formula, symmetry, system, functional, result, lab value
HfTi3O8, P2/m, -1.5% biaxial strain in the (100) plane, DFT (LDA), mean atomic volume 10.5 Å³ per atom, -
Ta3SbO10, Pmm2, -, DFT (LDA), mean atomic volume 13.5 Å³ per atom, -
Li4AgF5, R-3m, -, DFT-PBE, formation energy from the elements -2.55 eV per atom, -
CsCl-type NiAl, -, -, SevenNet-0 (machine-learned potential), B0 172 GPa, bulk modulus = 166 GPa
MnSe, P63/mmc, "+1.5% biaxial strain in the (10-10) plane, other dimensions held", DFT-PBEsol, maximum atom-resolved spin moment 3.923 μB; energy relative to the unstrained structure 3.276 meV/atom; mean biaxial stress (tension positive) 2.091 GPa, -
Cs2AuBiI6, P4/mmm, -, MACE-MPA-0 (machine-learned potential), formation energy from the elements -0.94 eV per atom, -
ordered WS0.5Se1.5, P3m1, "+1% strain along [1-100], no Poisson relaxation", HSE06@PBE, calculated energy gap 1.22 eV, -
Sr2NiCoO6, P4/mmm, -3.6% biaxial strain in the (100) plane, DFT-PBE, DOS near EF (about ±0.2 eV) 0.831 states/eV per atom; spin polarisation of the electronic states near the Fermi level -77.60 %; maximum atom-resolved spin moment 1.898 μB; energy relative to the unstrained structure 26.90 meV/atom; mean biaxial stress (tension positive) -11.03 GPa, -
PdIrSi, P-62m, -, PET-OMat-S (machine-learned potential), B0 211 GPa, -
Sr3SiSe, P3m1, -, DFT-PBE, mean atomic volume 35.4 Å³ per atom, -
Pt2Y, Fd-3m, -, DFT-PBE, DOS near EF (about ±0.2 eV) 0.582 states/eV per atom; G_Hill 78.67 GPa; Hill-averaged Young's modulus 204.3 GPa; elastic tensor component C11 248.7 GPa; elastic tensor component C12 129.2 GPa; elastic tensor component C44 94.59 GPa, -
ordered TiGe0.25Si1.75, C2, -, DFT-PBEsol, minimum first-shell distance around Si 2.495 Å; longest Si bond length in the first coordination shell 3.218 Å, -
BaHf3O6, P4/mmm, -, DFT-PBE, calculated energy gap 0.00 eV, -
Sc2LuAlO6, R3, -, DFT (r2SCAN), mean atomic volume 11.3 Å³ per atom, -
Y3TiO6, P-62m, biaxially strained by +1.5% in the (0001) plane, DFT-PBEsol, DOS near EF (about ±0.2 eV) 0.458 states/eV per atom; spin polarisation of the electronic states near the Fermi level 69.97 %; maximum atom-resolved spin moment 0.499 μB; energy relative to the unstrained structure 3.118 meV/atom; mean biaxial stress (tension positive) 2.137 GPa, -
Al2CS, P3m1, lattice parameters set to Ga2CS values, DFT-PBEsol, Debye temperature from elastic constants 612.4 K, -
AgIn, P4/mmm, -, DFT (LDA), DOS near EF (about ±0.2 eV) 0.332 states/eV per atom; mean Fermi velocity ⟨vF⟩ 11.86 10⁵ m/s, -
ordered Ga0.75Al0.25N, P3m1, uniaxial strain ε = +1.6% along [0001], DFT-PBEsol, CBM effective mass 0.20 m_0, -
MgSnF4, Pmn21, -, rev-vdW-DF2, mean atomic volume 12.8 Å³ per atom, -
BiAlO3, R3m, -, MACE-MPA-0+D3(BJ) (machine-learned potential), formation energy from the elements -2.33 eV per atom, -
YNi4As2, P42/mnm, -, DFT-PBE, formation energy from the elements -0.63 eV per atom, -
Li6CdO4, P42/nmc, -, PBEsol+U, reciprocal of the direction-averaged inverse hole effective mass 1.646 m_0, -
AgCrSe2, R3m, alternating spin-up and spin-down (10-10) planes, HSE03, calculated energy gap 0.73 eV, "AgCrSe2 (ordered layered phase, R3m): band gap = 0.5 eV (single crystal, optical conductivity from reflectivity)"
Cd3SeTe2, P3m1, uniaxial strain ε = -1.2% along [0001], bond-order (force field), lowest optical phonon frequency at Γ (imaginary shown as negative) 42.04 cm⁻¹, -